First-principles data

CaMgS2 (Cmcm) by HSE06 → a 4.074 angstrom, b 15.86 angstrom, cell parameter along the c axis 5.521 angstrom, ρ 2.393 g/cc, mean nearest-neighbour distance 2.525 angstrom, average distance between S and its 5 nearest neighbours 2.699 angstrom
orthorhombic ordered BaMg0.5Cd1.5Ge2 (C222), +0.5% biaxial strain in the (001) plane by r2SCAN → a 6.670 angstrom, b 11.36 angstrom, cell parameter along the c axis 6.618 angstrom, ρ 6.136 g/cc, mean nearest-neighbour distance 2.867 angstrom, smallest first-neighbour distance of magnesium 2.771 angstrom
Na2CN2 (C2/m) by HSE06 → a 5.016 angstrom, b 4.988 angstrom, cell parameter along the c axis 5.627 angstrom, ρ 2.175 g/cc, mean nearest-neighbour distance 1.701 angstrom, lattice angle β of the conventional cell 111.1 degrees
α-diarsenic tritelluride, -3% uniaxial strain along [001] by r²SCAN+D3(BJ) → a 14.66 angstrom, b 4.053 angstrom, cell parameter along the c axis 9.671 angstrom, ρ 6.181 g/cc, mean nearest-neighbour distance 2.710 angstrom, smallest first-neighbour distance of tellurium 2.641 angstrom [experiment: As2Te3 (C2/m): a = 14.337, b = 4.015, c = 9.887 Å (powder diffraction, on the paper's own axes); unstrained As2Te3 (monoclinic, C2/m): density = 6 g/cm³ (single crystal, 293 K)]
hexagonal F6InThTl (P-6) by r2SCAN → a 6.853 angstrom, cell parameter along the c axis 3.842 angstrom, ρ 7.068 g/cc, mean nearest-neighbour distance 2.441 angstrom, smallest first-neighbour distance of indium 2.718 angstrom, longest In–neighbour distance in the first coordination sphere 3.017 angstrom
cubic Fe2MnSi (Fm-3m) by PBEsol → a 5.520 angstrom, ρ 7.691 g/cc, mean nearest-neighbour distance 2.390 angstrom, smallest first-neighbour distance of manganese 2.390 angstrom, longest Mn–neighbour distance in the first coordination sphere 2.390 angstrom [experiment: a = 5.671 Å (L2_1)]
monoclinic CSi4Sn (Cm) by r2SCAN → a 6.494 angstrom, b 3.750 angstrom, cell parameter along the c axis 9.248 angstrom, ρ 3.584 g/cc, mean nearest-neighbour distance 2.172 angstrom, mean nearest-neighbour (NN) separation for carbon 1.897 angstrom
Cd2Hg3S3Se2 (Imm2) by r2SCAN → a 4.257 angstrom, b 4.260 angstrom, cell parameter along the c axis 29.91 angstrom, ρ 6.615 g/cc, mean nearest-neighbour distance 2.581 angstrom, smallest first-neighbour distance of mercury 2.572 angstrom
trigonal Pt2S2Se4Ti (P3m1), at 2 GPa by r²SCAN+D3(BJ) → a 3.606 angstrom, cell parameter along the c axis 15.87 angstrom, ρ 7.604 g/cc, mean nearest-neighbour distance 2.465 angstrom, smallest first-neighbour distance of titanium 2.436 angstrom, longest Ti–neighbour distance in the first coordination sphere 2.580 angstrom
SnGeSi2O8 (P2/m) by r2SCAN → a 4.375 angstrom, b 2.856 angstrom, cell parameter along the c axis 8.809 angstrom, ρ 5.665 g/cc, mean nearest-neighbour distance 1.818 angstrom, lattice angle β of the conventional cell 90.90 degrees
tetragonal ordered BeS0.5Se0.5 (P-4m2), at 3 GPa by r2SCAN → a 3.513 angstrom, cell parameter along the c axis 4.964 angstrom, ρ 3.498 g/cc, mean nearest-neighbour distance 2.132 angstrom, smallest first-neighbour distance of beryllium 2.112 angstrom, longest Be–neighbour distance in the first coordination sphere 2.191 angstrom
orthorhombic ordered Ga0.5Al0.5As0.5Sb0.5 (Pmm2), at 3 GPa by r2SCAN → a 4.127 angstrom, b 4.126 angstrom, cell parameter along the c axis 5.832 angstrom, ρ 4.906 g/cc, mean nearest-neighbour distance 2.493 angstrom, smallest first-neighbour distance of arsenic 2.458 angstrom